Compound; Symmetry; Case; experimental value; Functional; Mean atomic volume [Å³ per atom]
orthorhombic ordered Rb0.5K0.5CO; Cmcm, No. 63; -; -; DFT (PBEsol); 17.2
Ga7AlP4Bi4; R3m; -; -; DFT (PBEsol); 25.6
orthorhombic PbCdSn2TeSe3; Pmm2, No. 25; -; -; MACE-MPA-0 (machine-learned potential); 28.6
orthorhombic YTaO4; Cmc21, No. 36; -; YTaO4 (P2/c): volume = 12.21 Å³/atom (diffraction); PET-MAD-S 1.6+D3(BJ) (machine-learned potential); 12.9
tetragonal Mo4NbN4; I4/m, No. 87; -; -; MACE-MPA-0 (machine-learned potential); 11.1
Co3Cu; P63/mmc; -; -; TPSS; 10.8
orthorhombic Pt2NiZn; Pmmm, No. 47; no spin; -; DFT (PBEsol); 13.4
rhombohedral Pb3Cd2S3Te2; R3m, No. 160; -; -; PET-MAD-S 1.6 (machine-learned potential); 27.1